Calculated properties

Task: estimate the r2SCAN result for Co3S4Zn [I-42m, tetragonal].
Answer: volume 18 Å³ per atom

Task: estimate the r2SCANh result for Al2As4MgSi [Pc, monoclinic].
Answer: volume 23 Å³ per atom

Q: What does r2SCAN+rVV10 give for Cd4Cs2Se8SnZn [C2/c, monoclinic]?
A: The volume is 31 Å³ per atom.

Q: What does PBEsol give for Al2Be3Co [P6_3/mmc, hexagonal]?
A: The volume is 10 Å³ per atom.

Q: What does r2SCAN give for Ga2N5Na [Cmc2_1, orthorhombic]?
A: The volume is 12 Å³ per atom.

Q: What does r2SCAN give for LaCd9Zn2 [I41/amd]?
A: The volume is 21 Å³ per atom.

Task: estimate the r2SCAN+rVV10 result for AgS2Sc [P-3m1, trigonal].
Answer: volume 19 Å³ per atom

Task: estimate the r2SCAN+rVV10 result for Br7Ge2Rb3 [P2_1/c, monoclinic].
Answer: volume 34 Å³ per atom
As measured, it has a volume of 34.77 Å³/atom (diffraction).

Task: estimate the r2SCAN result for ThCr2Si2-type Co2ScSi2.
Answer: volume 13 Å³ per atom

Task: estimate the r2SCAN result for GeMn4N8Zn3 [R3m, rhombohedral].
Answer: volume 11 Å³ per atom

Q: What does r2SCAN give for MgNb3O8 [P2] (no spin)?
A: The volume is 11 Å³ per atom.

Q: What does r2SCAN give for Cu4In2Sn [Cmcm, orthorhombic]?
A: The volume is 17 Å³ per atom.